Computed values

Task: estimate the r2SCAN shifted to the HSE06 gap result for Ca1 Mg1 O6 Ti2 [C2/c, no. 15].
Answer: n (λ = 589 nm, E at 15° to c) 1.87, index of refraction for b-polarized light (589 nm) 1.97 and principal refractive index at 589 nm (31° from a) 2.00

Task: estimate the r²SCAN result for Ag8AuZn2 [C2/m].
Answer: reflectivity (450 nm) 65 %, reflectivity (550 nm) 92 %, reflectivity (633 nm) 94 % and reflectivity (650 nm) 94 %

Q: What does r²SCAN give for As1 Ru1 Zr1 [Pnma, no. 62]?
A: The absorptive part of the interband relative permittivity at 0.5 eV is 21, the absorptive part of the interband relative permittivity at 0.75 eV is 15, the absorptive part of the interband relative permittivity at 1 eV is 15, the absorptive part of the interband relative permittivity at 1.25 eV is 31, the absorptive part of the interband relative permittivity at 1.5 eV is 29 and the absorptive part of the interband relative permittivity at 2 eV is 20.

Q: What does r²SCAN give for C3 N3 S2 Zr8 [P-3m1, no. 164]?
A: The unscreened Drude plasma energy is 3.05 eV, the unscreened plasma energy (minimum over polarisation directions) is 2.46 eV, the lowest-energy plasmon is 21.05 eV, the plasmonic figure of merit −ε′/ε″ at 633 nm is 0.33, the αs (opaque sample) is 41 % and the luminous transmittance T_lum for a 10 nm thin film is 32 %.

Q: What does r²SCAN give for KAgPu2S4 [Cmcm]?
A: The hole effective mass along the c axis is 2.1 m0 and the hole mass along the a-axis is 2.3 m0.

Task: estimate the r²SCAN result for MgInAlF6 [P312].
Answer: G 16.4 GPa, elastic modulus 43.8 GPa, Poisson's coefficient ν 0.34, density 3.42 g cm⁻³, incompressibility K 41.8 GPa and A^U 1.3

Task: estimate the r2SCAN shifted to the HSE06 gap result for scheelite-type CaZnF4.
Answer: direct optical absorption onset E_onset at 1 μm⁻¹ 7.83 eV, computed absorption onset energy minus bandgap 0.07 eV, direct optical absorption onset E_onset at 10 μm⁻¹ 8.60 eV, optical absorption coefficient for vertical transitions at a wavelength of 589 nm 0.00 per μm and ideal solar cell efficiency for a 0.5 μm thick absorber with direct absorption only 0.0 %

Task: estimate the r²SCAN result for Be22 Mo1 [Fd-3m, no. 227].
Answer: mean Bader effective charge QB of Mo -3.43 e

Q: What does r²SCAN give for In1 Ir1 La3 [P21/m, no. 11]?
A: The computed band gap Eg is 0.00 eV.

Measurements on Lu3NbO7 (alloy, Fm-3m) find a band gap of 3.8 eV (absorption edge in optical transmission).
Q: What does r2SCAN with spin–orbit coupling give for Lu3NbO7 [P-1]?
A: The r2SCAN gap with SOC is 2.96 eV.

Q: What does r2SCAN+rVV10 give for Ba3CaS4 [Cmmm]?
A: The mean Bader effective charge QB of Ba is 1.45 e, the mean Bader effective charge QB of Ca is 1.56 e and the mean Bader effective charge QB of S is -1.48 e.

Task: estimate the r²SCAN result for CaMgZn2O4 [I-42m].
Answer: energy separation between the two highest valence bands 0.14 eV

Q: What does r²SCAN give for Cl1 O8 Pb2 Se2 V1 [P21, no. 4]?
A: The occupation n_4p per Se atom is 2.1, the centre of gravity of the occupied Se 4p states with respect to the top of the valence band is -4.83 eV, the occupation n_3p per Cl atom is 5.5, the centre of gravity of the occupied Cl 3p states with respect to the top of the valence band is -1.46 eV, the occupation n_2p per O atom is 4.8 and the centre of gravity of the occupied O 2p states with respect to the top of the valence band is -2.81 eV.

Task: estimate the r²SCAN result for YPtAu2 [I4/mmm].
Answer: mean Bader effective charge QB of Y 1.83 e, mean Bader effective charge QB of Pt -0.81 e and mean Bader effective charge QB of Au -0.51 e

Task: estimate the r²SCAN result for La3PtAg2 [Cmmm].
Answer: Drude plasma frequency 3.57 eV, √⟨v_F²⟩ 3.90 ×10⁵ m/s, resistivity–mean free path product (ρλ) 16.5 ×10⁻¹⁶ Ω m², lowest plasma frequency ωp 3.06 eV, largest principal plasma frequency 4.02 eV and ρ × λ (best axis) 13.1 ×10⁻¹⁶ Ω m²

Q: What does r²SCAN give for Cu1 Ga1 Ru1 Zn1 [Pmmm, no. 47]?
A: The ρ × λ (worst axis) is 14.7 ×10⁻¹⁶ Ω m².